Simulation summary

Formula	Space group	Case	Theory	Remark	Result	experiment
In3P2As	P3m1	(11-20) surface, 8.3 Å film	r2SCAN meta-GGA	-	surface energy 0.64 J/m²	-
monoclinic BiSb$_{3}$Te$_{6}$	No. 6	2D form, 2-layer slab	HSE06 hybrid DFT	-	calculated smallest direct gap 0.685 eV	bulk BiSb3Te6 (alloy, R-3m): band gap = 0.17 eV (FTIR absorption edge)
tetragonal Zr$_{2}$Si	No. 140	-	GGA-PBEsol	-	density of states within about 0.4 eV of the Fermi level 0.567 states/eV per atom	-
rock-salt KI(001) surface	-	thickness t = 10.8 Å	PW91	doubtful: it includes the strain energy of another functional's geometry	surface energy 0.08 J/m²	surface energy = 0.139 J/m² ((001) face, extrapolated to 0 K, cleavage or contact angle)